{"formula": "half-Heusler MgLiSb", "xc": "r²SCAN+rVV10", "average volume per atom [Å³/atom]": 24.1}
{"formula": "Sc2Ni", "sg": "Fd-3m", "xc": "r2SCAN", "compression modulus [GPa]": 91}
{"formula": "tetragonal Al₅Mn₂Ti", "sg": "I4/mmm", "xc": "r2SCAN", "average volume per atom [Å³/atom]": 14.5}
{"formula": "tetragonal In₂TeSe₂", "sg": "I4₁md", "xc": "G0W0 from r²SCAN (with r²SCAN's spin-orbit coupling added)", "computed Eg^dir (G0W0+SOC) [eV]": 2.49, "computed energy difference between the lowest direct and fundamental quasiparticle gaps (G₀W₀ including spin–orbit coupling) [eV]": 0.00}
{"formula": "monoclinic Pb₂Rb₂Te₃", "sg": "C2/c", "xc": "r²SCAN+rVV10", "density ρ [g/cc]": 5.68, "decomposition energy (negative if stable) [meV/atom]": 7, "cohesive energy per atom [eV per atom]": 3.00}
{"formula": "trigonal InPt₂Te₃", "sg": "P-3m1", "xc": "r²SCAN+rVV10", "ΔEf [eV per atom]": -0.48}
{"formula": "HoNbO4", "sg": "C2/c", "case": "(010) surface", "xc": "HSE06, as a correction to r²SCAN+rVV10", "remark": "4f levels left out", "ionisation energy calculated with HSE06 [eV]": 8.51, "HSE06 electron affinity [eV]": 3.29}
{"formula": "MgAl2GeN4", "sg": "I-42m", "xc": "PBE0", "average volume per atom [Å³/atom]": 11.0}
{"formula": "CaCd2As2", "sg": "P-3m1", "xc": "an optimally tuned hybrid with spin-orbit coupling", "computed band gap [eV]": 0.85}
{"formula": "La2MoO6", "sg": "I41/acd", "case": "no spin", "xc": "r²SCAN+U", "average volume per atom [Å³/atom]": 15.0, "measured": "La2MoO6 (I-42m): volume = 14.85 Å³/atom (diffraction)"}
{"formula": "orthorhombic Ga₄Mg₁₀H", "sg": "I222", "case": "spin-paired calculation", "xc": "r2SCAN", "ΔEf [eV per atom]": -0.09}
{"formula": "orthorhombic Al₇Cu₂₄Ge", "sg": "Imm2", "xc": "r2SCAN", "average volume per atom [Å³/atom]": 12.1}